{"compound": "GaInN3Sc", "space_group": "P3m1", "method": "GGA-PBEsol", "hole mass (harmonic mean over directions) [m_e]": 0.672, "shear modulus (Hill average) [GPa]": 104.8, "Young's modulus (Hill average) [GPa]": 268.3, "elastic constant C11 [GPa]": 374.3, "elastic constant C12 [GPa]": 140.5}
{"compound": "InO7ScSi2", "space_group": "C2", "method": "DFT-LDA", "hole mass (harmonic mean over directions) [m_e]": 2.163}
{"compound": "InAl3P4", "space_group": "P-4m2", "method": "GGA-PBEsol", "hole mass (harmonic mean over directions) [m_e]": 0.306}
{"compound": "cubic Li3Sb", "method": "PBEsol+D3", "hole mass (harmonic mean over directions) [m_e]": 0.272}
{"compound": "ordered Hg0.5Mg0.5S", "space_group": "R3m", "method": "DFT-LDA", "hole mass (harmonic mean over directions) [m_e]": 0.243, "shear modulus (Hill average) [GPa]": 16.63, "Young's modulus (Hill average) [GPa]": 45.88, "elastic constant C11 [GPa]": 94.65, "elastic constant C12 [GPa]": 55.16}
{"compound": "ordered Sc0.5Al0.5N", "space_group": "P-4m2", "system": "in the unit cell of GaAlN2", "method": "GGA-PBE", "hole mass (harmonic mean over directions) [m_e]": 1.716}
{"compound": "rock-salt LiCl", "space_group": "Fm-3m", "system": "at 4 GPa", "method": "GGA-PBE", "hole mass (harmonic mean over directions) [m_e]": 1.249}
{"compound": "AlBN2", "space_group": "P3m1", "system": "-0.75% uniaxial strain along [1-100]", "method": "GGA-PBEsol", "hole mass (harmonic mean over directions) [m_e]": 0.840, "shear modulus (Hill average) [GPa]": 145.3, "Young's modulus (Hill average) [GPa]": 366.5, "energy relative to the unstrained cell [meV/atom]": 0.550, "uniaxial stress, positive in tension [GPa]": -2.819}
{"compound": "wurtzite SZn", "space_group": "P63mc", "system": "(0001)-plane biaxial strain: +3%", "experimental value": "unstrained SZn (P63mc): hole mass = 1.4 m_e (along c, top)", "method": "revPBE+D3(BJ)", "hole mass (harmonic mean over directions) [m_e]": 0.410, "energy relative to the unstrained cell [meV/atom]": 15.23, "mean in-plane stress, positive in tension [GPa]": 4.038}
{"compound": "GaAlP2", "space_group": "P-4m2", "system": "-1% biaxial strain in the (001) plane", "method": "LDA+SOC", "hole mass (harmonic mean over directions) [m_e]": 0.315}
{"compound": "AsMgNa", "space_group": "P4/nmm", "method": "TASK", "hole mass (harmonic mean over directions) [m_e]": 0.512}
{"compound": "Li8O6Sn", "space_group": "R-3", "method": "DFT-LDA", "remark": "doubtful", "hole mass (harmonic mean over directions) [m_e]": 1.892}
{"compound": "rock-salt BaS", "space_group": "Fm-3m", "system": "+1.5% biaxial strain in the (111) plane, other dimensions held", "method": "GGA-PBEsol", "hole mass (harmonic mean over directions) [m_e]": 0.558, "energy relative to the unstrained cell [meV/atom]": 4.283, "mean in-plane stress, positive in tension [GPa]": 1.484}
{"compound": "zinc-blende AlP", "space_group": "F-43m", "system": "+2% uniaxial deformation along [001]", "method": "GLLB-SC", "hole mass (harmonic mean over directions) [m_e]": 0.392}
{"compound": "SrSe", "space_group": "Fm-3m", "system": "on the lattice of BaSe", "method": "DFT-LDA", "hole mass (harmonic mean over directions) [m_e]": 0.427}
{"compound": "rock-salt SrS", "space_group": "Fm-3m", "method": "DFT-LDA", "hole mass (harmonic mean over directions) [m_e]": 0.491}